rhombohedral Sc₂MnTiO₆ in R3 | PBEsol | largest atomic spin magnetic moment: 4.019 Bohr magnetons
(1 1 0)-oriented orthorhombic NiMoO₄ surface in Cmcm, 14.1 Å thin film | HSE06 | largest atomic spin magnetic moment: 1.756 Bohr magnetons
orthorhombic Ba₂MgAs₂ in Ibam, C_As defect, 1 out of 12 | r2SCAN (remark: doubtful: differences from other cells or methods may come from unequal k-meshes, smearings or other settings) | largest atomic spin magnetic moment: 0.566 Bohr magnetons
PuCl3 in P63/m, (0001) surface, 8.3 Å film | PBEsol+U+SOC | largest atomic spin magnetic moment: 4.762 Bohr magnetons | largest absolute orbital contribution to an atom's magnetic moment: 3.659 Bohr magnetons
(0 1 0)-oriented monoclinic Sr₂UCu₂S₅ surface in C2/m, 7.8 Å thin film | r2SCAN | largest atomic spin magnetic moment: 2.415 Bohr magnetons
cubic LaOH in F-43m, Liᵢ⁰ defect, supercell of 24 atoms | TM | largest atomic spin magnetic moment: 0.147 Bohr magnetons
orthorhombic CaTiO₃ in Pnma, Mo_Ti defect, 12.5% Mo-doped | r2SCAN (remark: doubtful: differences from other cells or methods may come from unequal k-meshes, smearings or other settings) | largest atomic spin magnetic moment: 0.966 Bohr magnetons
cubic Mn₂CoAl in F-43m | PBEsol+SOC (remark: doubtful: the moment doesn't fit the electron count, so bands are partly filled on this k-mesh) | largest atomic spin magnetic moment: 3.056 Bohr magnetons | largest absolute orbital contribution to an atom's magnetic moment: 0.061 Bohr magnetons
rhombohedral Ba₂LaRuO₆ in R-3 | r2SCAN+D3(BJ) (remark: not the ground state) | largest atomic spin magnetic moment: 1.820 Bohr magnetons; vs experiment: Ba2LaRuO6 (P-1): ordered moment = 1.96 μB (powder, for Ru, neutron diffraction)
(1 0 0)-oriented triclinic VO₂ surface in P-1, 9.2 Å thin film | HSE06 | largest atomic spin magnetic moment: 1.454 Bohr magnetons
hexagonal La₃NiAlS₇ in P6₃ | PBEsol (remark: not the ground state) | largest atomic spin magnetic moment: 1.192 Bohr magnetons
(11-20)-oriented trigonal BaMnWO₆ surface in P312, 10.2 Å thin film | HSE06 | largest atomic spin magnetic moment: 2.731 Bohr magnetons
Rb2CrCl4 in I4/mmm | HSE12s | largest atomic spin magnetic moment: 3.664 Bohr magnetons; vs experiment: ordered moment = 3.8 μB (K2NiF4 type, for Cr, 4.3 K, neutron scattering)
UOS in P4/nmm | OFR2 | largest atomic spin magnetic moment: 1.899 Bohr magnetons; vs experiment: ordered moment = 2 μB (PbFCl type, for U)
ilmenite-type ZnSnO3 in R-3, W substituting for Zn, 1 in 8 | r2SCAN0 (remark: doubtful: the result may have an error that comes from the set-up or the analysis) | largest atomic spin magnetic moment: 1.143 Bohr magnetons
orthorhombic FeAsO₄ in Pmn2₁ | PBEsol (remark: not the ground state) | largest atomic spin magnetic moment: 3.994 Bohr magnetons; vs experiment: FeAsO4 (P21/c): ordered moment = 4.01 μB (for Fe, 4.2 K, time-of-flight neutron powder diffraction)
ZrTiI5Br in Cm | optB88-vdW (remark: doubtful: the k-mesh, or the interpolation on it, may be too coarse) | largest atomic spin magnetic moment: 0.802 Bohr magnetons
tetragonal MnRhAsO in P4/nmm | HISS | largest atomic spin magnetic moment: 4.133 Bohr magnetons
(11-20)-oriented trigonal BaV₂CoO₈ surface in P-3, 7.7 Å thin film | r2SCAN+rVV10 | largest atomic spin magnetic moment: 1.910 Bohr magnetons
La3TaO7 in P-1, N substituting for O (site 6 of 7), 1 in 28 | r2SCAN (remark: doubtful: two programs disagree under PBEsol) | largest atomic spin magnetic moment: 0.703 Bohr magnetons
monoclinic Ba₆Ni₂S₇O in C2 | r2SCAN | largest atomic spin magnetic moment: 1.057 Bohr magnetons
Co2P2O7 in C2/m | r2SCAN+rVV10 | largest atomic spin magnetic moment: 2.688 Bohr magnetons
WMo3Se7Te in Pm, neutral Mo vacancy (next to 6 Se), 24-atom cell | LDA | largest atomic spin magnetic moment: 0.007 Bohr magnetons
(11-20)-oriented rhombohedral PdNiF₆ surface in R-3, 7.4 Å thin film | r2SCAN+rVV10 | largest atomic spin magnetic moment: 1.699 Bohr magnetons
beta1-K₂UF₆ | PBEsol+U | largest atomic spin magnetic moment: 1.682 Bohr magnetons
monoclinic Na₂HSI in P2₁/m, P_S defect, 1 out of 8 | RS-DDH (remark: doubtful: differences from other cells or methods may come from unequal k-meshes, smearings or other settings) | largest atomic spin magnetic moment: 0.351 Bohr magnetons
(0 0 1)-oriented tetragonal PdNi₄Cu₄ surface in I4/mmm, 3.5 Å thin film | HSE06 | largest atomic spin magnetic moment: 1.003 Bohr magnetons
hexagonal NpI₃ in P6₃/m | optPBE-vdW (remark: not the ground state) | largest atomic spin magnetic moment: 3.974 Bohr magnetons
MoF5 in C2/c | r2SCAN+rVV10 | largest atomic spin magnetic moment: 0.585 Bohr magnetons
Ir₂CoNi, slab model of the (100) surface, approx. thickness 7 Å, Fe instead of the outermost Co | r2SCAN | largest atomic spin magnetic moment: 3.351 Bohr magnetons
ZrVAt6 in P-31m, neutral Zr-on-At antisite, 24-atom cell | MGGAC | largest atomic spin magnetic moment: 2.678 Bohr magnetons
2H-ScCuO₂, Nb_Cu defect, 1 out of 8 | DD-r2SCANH (remark: doubtful: differences from other cells or methods may come from unequal k-meshes, smearings or other settings) | largest atomic spin magnetic moment: 0.891 Bohr magnetons